Simulation summary

r2SCAN predicts that Co3Zn (space group Pm-3m) has a K0 of 170 GPa.

PBEsol gives CoNi2Si6 (space group C2/c) a K0 of 175 GPa.

r²SCAN+U predicts that CaMg30TiO32 (space group P4/mmm) has a K0 of 164 GPa.

r2SCAN gives L12 TiZn3 a K0 of 112 GPa.

r2SCAN predicts that Cr2RuB12 (space group Pnnm) has a K0 of 267 GPa.

r²SCAN+U predicts that Cu5ZnTi4Ta4O24 (space group P222) has a K0 of 223 GPa.

r2SCAN gives neodymium stannate (space group Fd-3m) a K0 of 181 GPa. In experiments on Nd2Sn2O7 (Fd-3m), the bulk modulus is 199 GPa (polycrystal, ultrasonic resonance).

r2SCAN predicts that PtAl4 (space group Cmmm) has a K0 of 116 GPa.

r2SCAN predicts that Sr21La6O26 (space group Immm) has a K0 of 95 GPa.

r²SCAN+U gives MoBO3 (space group P63/m) a K0 of 65 GPa.

r2SCAN predicts that marcasite FeS2 (space group Pnnm) has a K0 of 155 GPa. In experiments on it, the bulk modulus is 146.5 GPa (powder, high-pressure X-ray diffraction).

r2SCAN gives Hf3NbN4 (space group Pm-3m) a K0 of 291 GPa.

r2SCAN gives ordered In0.5Ga0.5Se (space group R3m) a K0 of 20 GPa.

r²SCAN+rVV10 gives Li2MgSe2 (space group R3m) a K0 of 40 GPa.

r²SCAN+U predicts that NiWB2O7 (space group P1) has a K0 of 219 GPa.

r²SCAN+rVV10 predicts that Sr2GeI2 (space group P21/m) has a K0 of 28 GPa.

r²SCAN+rVV10 gives CsSrAsSe4 (space group P21) a K0 of 17 GPa.

r2SCAN gives ScMgPdIn (space group F-43m) a K0 of 92 GPa.

r²SCAN+rVV10 predicts that PtIn2Se4 (space group I4/m) has a K0 of 34 GPa.

PBEsol gives VRu3 (space group Pm-3m) a K0 of 307 GPa.

r2SCAN gives CaGe (space group Cmcm) a K0 of 52 GPa.

r²SCAN+rVV10 predicts that CaGaSiAs3 (space group Cc) has a K0 of 59 GPa.

r2SCAN gives TiV2C3 (space group Immm) a K0 of 302 GPa.

r2SCAN predicts that Fe10Co3Si11 (space group P3) has a K0 of 220 GPa.

r2SCAN predicts that C49 hafnium disilicide has a K0 of 136 GPa.

r²SCAN+rVV10 gives Sr2PrY2As4Br (space group R-3m) a K0 of 56 GPa.

r2SCAN predicts that MnCu3 (space group I4/mmm) has a K0 of 135 GPa.

r2SCAN predicts that Ga3AlN4 (space group P63mc) has a K0 of 201 GPa.

r2SCAN gives NiSc6N4 (space group I4/mmm) a K0 of 161 GPa.

r²SCAN+rVV10 predicts that Ba6CoIn2Ta3O18 (space group R-3m) has a K0 of 142 GPa.

r2SCAN gives CrN (space group P-6m2) a K0 of 229 GPa. Experimentally, CrN (Pnma) has a bulk modulus of 243 GPa (zero-pressure modulus from compression).

r2SCAN gives Ir2Pt4InSn (space group P4/mmm) a K0 of 241 GPa.